Calculated properties

At the PBE+D4 level, the (100) surface of tetragonal calcium diazenide [I4/mmm, no. 139] (thickness t = 8.9 Å) shows a theoretical energy gap of 0.00 eV. At the optB88-vdW level, IrRuO4 [Cmmm] shows a theoretical energy gap of 0.00 eV. At the LDA level, the (010) surface of monoclinic NiFeB₂ [P2₁/m, no. 11] (thickness t = 9.1 Å) (remark: doubtful) shows a theoretical energy gap of 0.00 eV. At the r2SCAN level, the (010) surface of Pd7Ga3 [C2/m] (6.2 Å film) shows a theoretical energy gap of 0.00 eV. At the rev-vdW-DF2 level, β-gallium telluride (remark: doubtful: the gap is so narrow that the bands may be crossed or inverted) shows a theoretical energy gap of 0.04 eV. When GaTe (P63/mmc) is measured, the smallest direct gap is 1.45 eV (film, optical transmission). According to LDA, trigonal PdMnTe₂ [P-3m1, no. 164] has a theoretical energy gap of 0.00 eV. At the MS2 level, rhombohedral ZnPbSe₂ [R3m, no. 160] shows a theoretical energy gap of 0.77 eV. At the LDA level, bcc indium shows a theoretical energy gap of 0.00 eV. Experiment gives In (I4/mmm) a band gap of 0 eV (a metal, no gap). At the PBE level, the (001) surface of α-tin (film thickness: 16.3 Å, termination: H) (remark: doubtful: the gap is so narrow that the bands may be crossed or inverted) shows a theoretical energy gap of 0.08 eV. In the lab, bulk Sn (α (gray tin), Fd-3m) shows a band gap of 0.0 eV (zero-gap). According to PBEsol, L12 FeCu3 [Pm-3m] (remark: not the ground state) has a theoretical energy gap of 0.00 eV. At the r2SCAN level, the (10-10) surface of trigonal ordered CuGa₀.₅Al₀.₅O₂ [P-3m1, no. 164] (thickness t = 5.0 Å) shows a theoretical energy gap of 1.28 eV. In experiments on bulk CuGa0.5Al0.5O2 (alloy, R-3m), the band gap is 2.84 eV (optical absorption). At the PBEsol level, a slab model of the (100) surface of titanium monosilicide (approx. thickness 11 Å, Nb instead of the outermost Ti) shows a theoretical energy gap of 0.00 eV. According to PBE, cubic strontium zirconate [Pm-3m, no. 221] has a theoretical energy gap of 3.34 eV. At the revPBE level, the (11-20) surface of Al2PAs [R3m] (3.9 Å film) shows a theoretical energy gap of 2.10 eV. At the BLYP level, the (010) surface of NiSi [Pmmn] (8.1 Å film) shows a theoretical energy gap of 0.00 eV. When bulk NiSi (Pnma) is measured, the band gap is 0 eV (a metal, no gap). According to r2SCAN, orthorhombic Al₄GaInAs₆ [C222, no. 21] has a theoretical energy gap of 1.74 eV. According to r2SCAN+rVV10, a sheet of CaCdI4 [P2/m] (4 layers) has a theoretical energy gap of 2.79 eV. At the PBEsol level, a slab model of the (11-20) surface of strontium nitride fluoride (slab thickness ca. 8 Å, Miller indices {110} in the underlying cubic lattice, H substitution at the outermost F positions) shows a theoretical energy gap of 0.98 eV. According to optB88-vdW, ScAlN2 [R-3m] has a theoretical energy gap of 0.84 eV. At the LDA (VWN) level, hexagonal AlAg [P-6m2, no. 187] shows a theoretical energy gap of 0.00 eV. At the LDA level, monoclinic PbGeBr₂I₂ [P2/m, no. 10] shows a theoretical energy gap of 1.83 eV. According to RPBE, monoclinic Pb₃As₂O₈ [C2, no. 5] has a theoretical energy gap of 3.44 eV. According to r2SCAN, orthorhombic ordered Al₀.₅Ga₀.₅N [Pmn2₁, no. 31] has a theoretical energy gap of 3.45 eV. According to rev-vdW-DF2, tetragonal LiSbO₂ [P4mm, no. 99] has a theoretical energy gap of 1.37 eV. According to revPBE, cubic ordered Mg₀.₅Zn₀.₅Rh₂O₄ [F-43m, no. 216] has a theoretical energy gap of 0.87 eV. At the HSE06 level, KNaAl2Te4 [I422] shows a theoretical energy gap of 2.19 eV. According to PBE0, zinc-blende InP [F-43m] has a theoretical energy gap of 1.86 eV. Experiment gives it a band gap of 1.35 eV (cubic (-43m)). According to PBE, the (11-20) surface of rhombohedral MgGaInO₄ [R3m, no. 160] (thickness t = 6.7 Å) has a theoretical energy gap of 1.85 eV. According to GW (G0W0@PBEsol), quartz-type germanium dioxide has a theoretical energy gap of 5.97 eV. In experiments on GeO2 (P3221), the band gap is 6.6 eV (hexagonal, quartz type). According to rVV10, rhombohedral ordered Mg₀.₅Hg₀.₅Te [R3m, no. 160] has a theoretical energy gap of 0.15 eV. According to LAK, monoclinic Cd₃S₂Se [C2/m, no. 12] has a theoretical energy gap of 0.74 eV. According to HSE06@PBE, CsCl [Pm-3m] has a theoretical energy gap of 6.53 eV. Experimentally, it has a band gap of 8.3 eV.